With r2SCAN meta-GGA, we obtain for NdMn₂Si₂ [#139] (remark: 4f moments left out) a log moment slope with log volume of 0.79 and a hydrostatic bulk modulus of 91.1 GPa.

In experiments on Mn2Fe3 (alloy, Fm-3m), the bulk modulus is 123 GPa (293 K, ultrasonic pulse-echo overlap). With r2SCAN meta-GGA, we obtain for Mn₂Fe₃ [#123] a log moment slope with log volume of 0.69 and a hydrostatic bulk modulus of 114 GPa.

Calculations on ThCr2Si2-type PrCo₂P₂ with r2SCAN meta-GGA (remark: 4f moments left out) yield a log moment slope with log volume of -0.60 and a hydrostatic bulk modulus of 96.7 GPa.

Calculations on CaGdO₂ [#166] with r2SCAN meta-GGA yield a log moment slope with log volume of 0.06 and a hydrostatic bulk modulus of 134 GPa.

Calculations on La₂Ni₈P [#38] with r2SCAN meta-GGA yield a log moment slope with log volume of 4.59 and a hydrostatic bulk modulus of 141 GPa.

With r2SCAN meta-GGA, we obtain for Cr₂CoNi₆ [#69] a log moment slope with log volume of 1.95 and a hydrostatic bulk modulus of 177 GPa.

With r2SCAN meta-GGA, we obtain for Sc₃Co₂Ga₉ [#71] a log moment slope with log volume of 3.32 and a hydrostatic bulk modulus of 105 GPa.

With r2SCAN meta-GGA, we obtain for SrMn₂Si₂ [#139] a log moment slope with log volume of 0.59 and a hydrostatic bulk modulus of 67.5 GPa.

Calculations on La₁₅FeGe₉ [#186] with r2SCAN meta-GGA yield a log moment slope with log volume of -2.08 and a hydrostatic bulk modulus of 49.2 GPa.

Calculations on Sc₂FeRu₃ [#166] with r2SCAN meta-GGA yield a log moment slope with log volume of 1.12 and a hydrostatic bulk modulus of 177 GPa.

With r2SCAN meta-GGA, we obtain for VNiSi [#62] a log moment slope with log volume of 4.30 and a hydrostatic bulk modulus of 169 GPa.

Calculations on NbCrNi6 [Pmm2] with r2SCAN meta-GGA yield a log moment slope with log volume of 1.56 and a hydrostatic bulk modulus of 211 GPa.